Computed values

Crystal, Symmetry, Case, experiment, Functional, Remark, Result
zinc-blende copper monochloride, F-43m, "(110) facet, slab thickness = 7.5 Å", -, DFT-PBEsol, -, CBM depth below vacuum 3.88 eV
AgTl3, Fm-3m, -, -, MACE-MPA-0 (machine-learned potential), -, bulk modulus K 30 GPa
NaCl-type rubidium bromide, -, "(110) facet, slab thickness = 7.4 Å", bulk RbBr (Fm-3m): band gap = 7.7 eV (single crystal), DFT (LDA), -, computed Eg^dir 3.357 eV
ZnMg3O4, R-3m, "(11-20) facet, slab thickness = 6.0 Å", -, HSE06+D3(BJ)-ATM, -, computed energy band gap 2.90 eV
Ga2NP, P3m1, "(11-20) facet, slab thickness = 3.5 Å", -, DFT-PBEsol, -, ionization potential 5.50 eV
SiCO4, C2221, "(110) surface, 13.3 Å film", -, DFT-PBEsol, -, surface energy 0.23 J/m2
B1 magnesium monoxide, -, "(001) facet, slab thickness = 8.3 Å", bulk MgO (Fm-3m): band gap = 7.8 eV, DFT (LDA), -, computed energy band gap 3.72 eV
LaY, R3m, "neutral C interstitial, 24-atom cell, Y-rich", -, DFT-PBE, -, formation enthalpy -0.50 eV
Al4GeO8, C2/m, "(001) facet, slab thickness = 15.2 Å", -, DFT (r2SCAN), -, CBM depth below vacuum 4.45 eV
magnesium germanium nitride, P3m1, "(11-20) facet, slab thickness = 9.6 Å", -, DFT-PBEsol, -, mean NN distance 1.855 angstrom; slab thickness d between the centres of the outermost atoms 8.547 angstrom; shortest interatomic distance 1.728 angstrom
ZrTiO4, Pnc2, "neutral Ti-on-Zr antisite, 24-atom cell", "undoped ZrTiO4 (alloy, Pbcn): band gap = 3.65 eV (diffuse reflectance at room temperature)", PW91, -, computed widest gap in the density of states around EF 2.805 eV; computed HOMO-LUMO energy gap ΔEHL 2.805 eV
Ga3AlSc4O12, R3, -, -, DFT-PBEsol, -, V/N 10.5 Å^3/atom
Mg2AsI, R3m, "neutral As vacancy, 28-atom cell", -, PBE+D3(BJ), "doubtful: the moment doesn't fit the electron count, so bands are partly filled on this k-mesh", computed widest gap in the density of states around EF 1.397 eV; computed HOMO-LUMO energy gap ΔEHL 0.000 eV
MoWSi4, C2/m, "(100) facet, slab thickness = 7.8 Å", -, DFT-PBEsol, -, vacuum work function 4.52 eV
CoNiAl2, P21, "(001) surface, 13.7 Å film", -, DFT (r2SCAN), doubtful: it includes the strain energy of another functional's geometry, surface energy 2.71 J/m2
NiCo2Si6, I4/mmm, -, -, DFT-PBEsol, -, V/N 12.6 Å^3/atom